Li3AlMo2O6(AsO4)2 (P-1): calculated and measured properties

### Volume
| source | value | notes |
|---|---|---|
| measured | 11.31 Å³/atom | 298 K, diffraction |
| r2SCAN meta-GGA | 11.14 Å³/atom | calculated |
| SevenNet-0+D3(BJ) (machine-learned potential) | 11.29 Å³/atom | calculated |
| DFT (PBE) | 11.6 Å³/atom | calculated |
| MACE-MPA-0 (machine-learned potential) | 11.77 Å³/atom | calculated |